Calculated properties

| Compound | Symmetry | System | Theory | Result | measured |
|---|---|---|---|---|---|
| MnP-type SnPd | - | -0.5% biaxial strain in the (010) plane | DFT-PBEsol | lattice constant a 6.095 Å; lattice constant b 3.966 Å; lattice constant c 6.258 Å; density 9.885 g/cm³; mean distance to the nearest neighbour 2.658 Å; shortest distance from Sn to its first shell of neighbours 2.658 Å | SnPd (Pnma): a = 6.13, b = 3.87, c = 6.32 Å (diffraction, on the paper's own axes) |
| W2MoSi6 | C222 | -0.75% biaxial strain in the (001) plane | DFT-PBEsol | lattice constant a 4.541 Å; lattice constant b 7.874 Å; lattice constant c 6.626 Å; density 8.861 g/cm³; mean distance to the nearest neighbour 2.560 Å; shortest distance from Si to its first shell of neighbours 2.554 Å | - |
| Ti3ZrSi4 | Pm | -2% uniaxial strain along [010] | DFT-PBE | lattice constant a 5.114 Å; lattice constant b 3.615 Å; lattice constant c 6.737 Å; density 4.628 g/cm³; mean distance to the nearest neighbour 2.504 Å; shortest distance from Ti to its first shell of neighbours 2.559 Å | - |
| Co2RuTiSi8 | P2/m | at 4 GPa | DFT-r2SCAN | lattice constant a 6.146 Å; lattice constant b 3.686 Å; lattice constant c 7.530 Å; density 4.956 g/cm³; mean distance to the nearest neighbour 2.297 Å; mean distance from the Co site to its 8 nearest neighbours 2.276 Å | - |
| TiHfO2 | R-3m | at 10 GPa | DFT-PBEsol | lattice constant a 2.855 Å; lattice constant c 17.08 Å; density 10.68 g/cm³; mean distance to the nearest neighbour 2.146 Å; shortest distance from Ti to its first shell of neighbours 2.112 Å; longest distance from Ti to its first shell of neighbours 2.112 Å | - |
| Ga2AlN3 | P3m1 | P3m1 order with 17% unlike pairs | DFT-PBEsol | lattice constant a 3.160 Å; lattice constant c 15.38 Å; density 5.204 g/cm³; mean distance to the nearest neighbour 1.921 Å | - |
| gallium niobate | C2/m | -0.75% biaxial strain in the (010) plane | DFT-PBEsol | lattice constant a 12.44 Å; lattice constant b 3.812 Å; lattice constant c 6.563 Å; density 5.083 g/cm³; mean distance to the nearest neighbour 1.881 Å; shortest distance from O to its first shell of neighbours 1.794 Å | GaNbO4 (C2/m): a = 12.66, b = 3.792, c = 6.615 Å (diffraction, on the paper's own axes) |
| ZnCdSSe | R3m | +0.5% biaxial strain in the (0001) plane | DFT-PBEsol | lattice constant a 4.036 Å; lattice constant c 20.05 Å; density 5.087 g/cm³; mean distance to the nearest neighbour 2.443 Å; shortest distance from Zn to its first shell of neighbours 2.417 Å; longest distance from Zn to its first shell of neighbours 2.431 Å | - |
| AlInO3 | P6_3/mmc | at 9 GPa | DFT-PBE | lattice constant a 3.237 Å; lattice constant c 11.86 Å; density 5.859 g/cm³; mean distance to the nearest neighbour 1.928 Å; shortest distance from In to its first shell of neighbours 2.166 Å; longest distance from In to its first shell of neighbours 2.166 Å | - |
| ReMoTe4 | - | isolated sheet, +0.8% uniaxial strain along a shortest lattice vector | DFT-PBEsol | lattice constant a 3.375 Å; lattice constant b 6.147 Å; mean distance to the nearest neighbour 2.677 Å; height between the outermost atoms 4.012 Å; shortest distance from Mo to its first shell of neighbours 2.716 Å; longest distance from Mo to its first shell of neighbours 2.950 Å | - |
| Co2LaGeSi | I4mm | -0.75% biaxial strain in the (110) plane | DFT-PBE | lattice constant a 4.013 Å; lattice constant c 10.26 Å; density 7.185 g/cm³; mean distance to the nearest neighbour 2.469 Å; shortest distance from Ge to its first shell of neighbours 2.368 Å; longest distance from Ge to its first shell of neighbours 2.368 Å | - |
| SnHfS4 | Cmmm | at 1 GPa | DFT-PBE | lattice constant a 8.519 Å; lattice constant b 8.658 Å; lattice constant c 3.753 Å; density 5.104 g/cm³; mean distance to the nearest neighbour 2.516 Å; shortest distance from Sn to its first shell of neighbours 2.525 Å | - |
| RuPbPAs | P3m1 | - | DFT-r2SCAN | lattice constant a 3.653 Å; lattice constant c 8.419 Å; density 7.070 g/cm³; mean distance to the nearest neighbour 2.419 Å | - |
| Ru2WZr3Si3 | Amm2 | +0.5% biaxial strain in the (100) plane | DFT-PBEsol | lattice constant a 3.479 Å; lattice constant b 11.84 Å; lattice constant c 6.946 Å; density 8.637 g/cm³; mean distance to the nearest neighbour 2.569 Å; shortest distance from Ru to its first shell of neighbours 2.419 Å | - |
| Bi3GaIn2 | C222 | +1.6% biaxial strain in the (100) plane | DFT-PBEsol | lattice constant a 6.764 Å; lattice constant b 20.90 Å; lattice constant c 4.848 Å; density 8.976 g/cm³; mean distance to the nearest neighbour 3.054 Å; shortest distance from In to its first shell of neighbours 3.061 Å | - |
| lanthanum cobaltite | Imma | - | DFT-PBE | lattice constant a 5.407 Å; lattice constant b 7.693 Å; lattice constant c 5.499 Å; density 7.140 g/cm³; mean distance to the nearest neighbour 2.042 Å; shortest distance from La to its first shell of neighbours 2.405 Å | LaCoO3 (perovskite, R-3c): density = 7.3 g/cm³ (from unit-cell volume) |
| Hf2CaBaO6 | P4/mmm | at 3 GPa | DFT-PBE | lattice constant a 5.861 Å; lattice constant c 4.139 Å; density 7.363 g/cm³; mean distance to the nearest neighbour 2.240 Å; mean distance from the Ba site to its 12 nearest neighbours 2.947 Å | - |
| tantalum pentoxide | Pbam | +2.4% biaxial strain in the (010) plane | DFT (LDA) | lattice constant a 5.774 Å; lattice constant b 11.72 Å; lattice constant c 3.618 Å; density 5.992 g/cm³; mean distance to the nearest neighbour 1.858 Å; shortest distance from Ta to its first shell of neighbours 1.814 Å | unstrained Ta2O5 (phase not stated): density = 8.2 g/cm³ (given as specific gravity) |
| Ge3Si3N8 | Cc | -1.5% biaxial strain in the (100) plane | DFT-PBEsol | lattice constant a 8.109 Å; lattice constant b 13.62 Å; lattice constant c 5.689 Å; density 4.377 g/cm³; mean distance to the nearest neighbour 1.759 Å; shortest distance from N to its first shell of neighbours 1.727 Å | - |
| HAuO2 | Pmn21 | at 10 GPa | DFT-r2SCAN | lattice constant a 3.547 Å; lattice constant b 4.171 Å; lattice constant c 5.080 Å; density 10.16 g/cm³; mean distance to the nearest neighbour 1.389 Å; shortest distance from Au to another atom 2.022 Å | - |
| GeH4 | Cmcm | - | DFT-PBEsol | lattice constant a 3.871 Å; lattice constant b 9.812 Å; lattice constant c 4.175 Å; density 3.211 g/cm³; mean distance to the nearest neighbour 1.069 Å | - |
| V2HfGeSi | Pbcm | - | DFT-PBE | lattice constant a 7.721 Å; lattice constant b 7.698 Å; lattice constant c 5.171 Å | - |
| VSi | Cmmm | - | DFT-PBE | lattice constant a 3.288 Å; lattice constant b 4.260 Å; lattice constant c 3.736 Å; density 5.015 g/cm³; mean distance to the nearest neighbour 2.488 Å; shortest distance from V to another atom 2.488 Å | - |
| AlBN2 | P3m1 | at 4.5 GPa | PBE+D3(BJ) | lattice constant a 2.673 Å; lattice constant c 19.40 Å; density 2.731 g/cm³; mean distance to the nearest neighbour 1.681 Å; shortest distance from B to its first shell of neighbours 1.543 Å; longest distance from B to its first shell of neighbours 1.584 Å | - |